Computed values

At the r2SCAN level, VIr₂Zn (P4/mmm, #123) (-1% (001) biaxial strain) shows a lowest zone-center optical phonon frequency (negative if imaginary) of 85.78 cm-1.

At the r2SCAN level, Mg₂CdZn₂O₅ (R3m, #160) shows an electron effective mass m* of 0.26 m₀.

At the SCAN+rVV10 level, Sr₂SiF₈ (C2/m, #12) shows an atomic volume of 14 Å^3/atom.

At the PET-OMat-S (machine-learned potential) level, magnesium metavanadate (C2/m, #12) ((010) biaxial strain, ε_∥ = -2.4%, ε_⊥ = 0) (remark: without LO-TO splitting) shows an ω_max(Γ) of 968 cm-1. Experiment gives unstrained MgV2O6 (C2/m) a highest zone-centre phonon of 925 cm⁻¹ (powder, Raman).

According to r2SCAN, PbCdSn₂Se₄ (C2/m, #12) (-1.5% (010) biaxial strain) (remark: without LO-TO splitting) has an ω_max(Γ) of 158 cm-1.

At the r²SCAN+rVV10 level, manganous oxide (Cmc2₁, #36) ((001) biaxial strain, ε_∥ = -3%, ε_⊥ = 0) shows a magnetic moment of 0.0 Bohr magnetons per atom.

At the LDA level, MgHg₄STe₄ (I-4m2, #119) (at p = 6 GPa) shows an atomic volume of 29 Å^3/atom.

According to GW (G0W0@r²SCAN), Ag₂HgBr₂I₂ (P1, #1) has a calculated E_gap of 2.8 eV.

According to r2SCAN, Mo₃W₅ (Cmmm, #65) has a near-Fermi-level density of states (DOS, window half-width ≈ 0.2 eV) of 0.425 states/eV per atom.

At the MACE-MPA-0 (machine-learned potential) level, Sr₂CuGa (R3m, #160) shows an atomic volume of 34 Å^3/atom.

According to PET-OMat-S (machine-learned potential), ScNb₂Mn₃ (P4/mmm, #123) has a bulk modulus of 147 GPa.

At the PBEsol level, PtAu₂In (I-4m2, #119) shows a direction-averaged resistivity scaling figure of merit (ρ_0λ) of 11.15 10⁻¹⁶ Ω m², a product of resistivity and electron mean free path in the ab plane of 14.67 10⁻¹⁶ Ω m², a ρλ along the c-axis of 7.539 10⁻¹⁶ Ω m², a VRH Poisson's ratio of 0.422, a v_L (polycrystal) of 3.502 km s⁻¹ and a transverse acoustic velocity v_T in polycrystalline form of 1.287 km s⁻¹.

According to HSE06, CdHgZn₂Se₄ (P-42m, #111) has an enthalpy of formation of -0.7 eV per atom.

At the MACE-MPA-0 (machine-learned potential) level, α-V2O5 (Pmmn) (+1% biaxial strain in the (001) plane) (remark: doubtful: it relaxed to a cell whose proportions differ from the given one's by over 8%) shows an atomic volume of 14 Å^3/atom. As measured, unstrained V2O5 (Pmmn) has a volume of 12.80 Å³/atom (292 K, diffraction).

At the SevenNet-0 (machine-learned potential) level, In₃Al₂GaSb₆ (P31m, #157) (+1.5% (0001) biaxial strain) shows a lowest zone-center optical phonon frequency (negative if imaginary) of 44.69 cm-1.

At the PET-OMAD-S (machine-learned potential) level, Ga5P4Sb (I-4m2) shows a bulk modulus of 71 GPa.

At the r²SCAN+D3(BJ) level, Bi₃SbTe₄S₂ (Pm, #6) shows an average distance d_avg from Bi to the 6 nearest atoms of 3.008 Å and an average distance d_avg from Sb to the 6 nearest atoms of 2.977 Å.

According to PBEsol+D3(BJ), CsRb₃AuICl₂ (Pm, #6) has a calculated smallest direct gap of 3.189 eV.

According to HSE06, zinc tin antimonide (R3m, #160) has an enthalpy of formation of -0.1 eV per atom.

According to HSE06, Mg₂GeSiAs₄ (I-42m, #121) has an electron effective mass m* of 0.09 m₀.

According to r2SCAN, Mg3CdTeS3 (R3m) (-1% uniaxial strain along [11-20]) has a calculated E_gap of 2.1 eV.

According to PBEsol, La2Cu (I4/mcm) has a c33 of 34.41 GPa, a c44 of 4.50 GPa, a Drude plasma energy ħω_p averaged over directions of 3.614 eV, a free-carrier plasma energy in the ab plane of 3.567 eV, a Drude plasma frequency for light polarized along c of 3.707 eV and a direction-averaged resistivity scaling figure of merit (ρ_0λ) of 12.91 10⁻¹⁶ Ω m².

At the MACE-MPA-0 (machine-learned potential) level, Ge₅SSeTe₃ (R3m, #160) (remark: doubtful: it relaxed to a cell whose proportions differ from the given one's by over 8%) shows an enthalpy of formation of -0.1 eV per atom.

According to LDA, Co2NiIn3 (P4/mmm) has a magnetic moment of 0.2 Bohr magnetons per atom.